We ran DFT (PBE) on WRuO4 in Cmmm, No. 65 ((100)-plane biaxial strain: -1.5%) and found that its mean atomic volume is 10.8 Å^3/atom.
When Bi2VPO8 in I-4 is calculated with DFT (PBEsol), the mean atomic volume is 12.1 Å^3/atom.
When gamma′-Ni4N ((110)-plane biaxial strain: -1%) is calculated with MACE-MPA-0 (machine-learned potential), the mean atomic volume is 9.9 Å^3/atom.
As measured, MgGeO3 (R-3) at ambient pressure has a volume of 9.67 Å³/atom (diffraction). We ran DFT (r2SCAN) on ilmenite-type MgGeO3 in R-3 (at 2.5 GPa) and found that its mean atomic volume is 9.6 Å^3/atom.